Crystal	Space group	System	experiment	Theory	Result
monoclinic BrClPd	P2₁/c	-	-	r2SCAN+rVV10	magnetic moment 0.00 Bohr magnetons per atom
orthorhombic Ac₂Se₃SnTe₄	Cmcm	-	-	r2SCAN+rVV10	E_f -1.26 eV per atom
Hg3SiF6	C2/m	-	-	an independent-particle absorption spectrum (r2SCAN, shifted to HSE06's gap)	ε∞ (IPA) 4.15; calculated blueshift of the optical absorption onset from the electronic band gap 0.33 eV
monoclinic BaCuNaO₃	P2/m	-	-	r2SCAN+rVV10	calculated density 4.82 g/cc; cohesion energy 4.39 eV per atom
orthorhombic Cl₃I₂Nb	Pmmn	-	-	r2SCAN+rVV10, at 0 K, by one route	Psp 0.0 μC cm⁻²
ZrNb3Sn2C2	P3m1	wavelength: 450, thickness: 10	-	PBEsol, for the best-conducting or the mean polarisation	ħω_p of the lowest plasmon (most conductive polarisation or polarisation average) 17.80 eV
cubic La₂O₇Pb₂	Fd-3m	-	-	DFT-r2SCAN	E_f -2.33 eV per atom
AgPbF3	R3c	-	-	DFT-r2SCAN	piezoelectric d coefficient for hydrostatic loading 10.9 pC/N; minimum principal piezoelectric strain coefficient for a field along the polar axis 3.2 pC/N; maximum shear piezoelectric coefficient 51.0 pC/N; largest squared coupling factor of the thickness-shear mode 17.4 %
cubic Ge₇Os₃	Im-3m	-	-	DFT-r2SCAN	magnetic moment 0.00 Bohr magnetons per atom
tetragonal CaP₂Rh₂	I4/mmm	element: Rh	-	r2SCAN, with a core hole	site-averaged rhodium 3d5/2 XPS binding energy calculated with a core hole 307.38 eV; range of Rh 3d5/2 core-level binding energies across sites 0.00 eV
cubic AlAuTi	F-43m	-	-	DFT-PBEsol	calculated density 8.20 g/cc
trigonal BiTe	P-3m1	-	volume = 33.89 Å³/atom (diffraction)	DFT-PBEsol	volume per atom 33.6 Å³ per atom
tetragonal As₂P₄Re₃Sn	I4/mmm	element: Sn	-	a learned potential, harmonic, on a structure that the potential relaxed and DFT didn't	lowest Γ-point optical phonon frequency from a machine-learned potential (negative if imaginary) 109 cm⁻¹; highest zone-centre mode wavenumber from an ML force field neglecting LO/TO splitting 410 cm⁻¹; MLIP-predicted frequency of the softest cell-doubling mode (negative for an unstable mode) 68 cm⁻¹; wavenumber of the largest imaginary mode from a machine-learned force field (written as negative, 0 if absent) 0 cm⁻¹; highest phonon frequency from a machine-learned interatomic potential 410 cm⁻¹; average vibrational frequency calculated with a machine-learned force field 240 cm⁻¹
rhombohedral AlLiS₂	R-3m	-	-	DFT (LDA)	TD-DFT optical penetration depth δp at λ = 30.4 nm 399.0 nm; TD-DFT optical penetration depth δp at λ = 58.4 nm 18.7 nm; R(30.4 nm) from TDDFT 0.25 %; R(58.4 nm) from TDDFT 12.4 %; α⁻¹(30.4 nm)/α⁻¹(58.4 nm) 21.3
VMoH3	P4/nmm	-	-	DFT-r2SCAN	E_f -0.14 eV per atom
LiGa2AsSe2	I-4m2	-	-	DFT-HSE06	calculated smallest direct gap 1.76 eV; calculated density 4.53 g/cc; energy relative to competing phases 16 meV per atom
monoclinic O₆ThTi₂	C2/m	-	-	r2SCAN+D4	magnetic moment 0.00 Bohr magnetons per atom
I-Cu₂Se₄W	-	-	-	DFT-HSE06	calculated energy band gap 1.99 eV
rocksalt LaTe	-	-	volume = 32.91 Å³/atom (diffraction)	DFT-r2SCAN	volume per atom 34.2 Å³ per atom
tetragonal RbScTe₄	P4/nbm	-	-	r2SCAN+rVV10	calculated density 5.37 g/cc; energy relative to competing phases 16 meV per atom; cohesion energy 3.48 eV per atom
NaAlF4	C2	-	-	DFT-r2SCAN	εs 5.3
LiZrCuP2	P3m1	-	-	DFT-PBE	E_f -0.84 eV per atom
rhombohedral F₆HfZn	R-3	-	-	r2SCAN, of the electrons alone, at long wavelengths	refractive index 1.483; double refraction 0.009
cubic BAs	F-43m	-	-	r2SCAN+rVV10	magnetic moment 0.00 Bohr magnetons per atom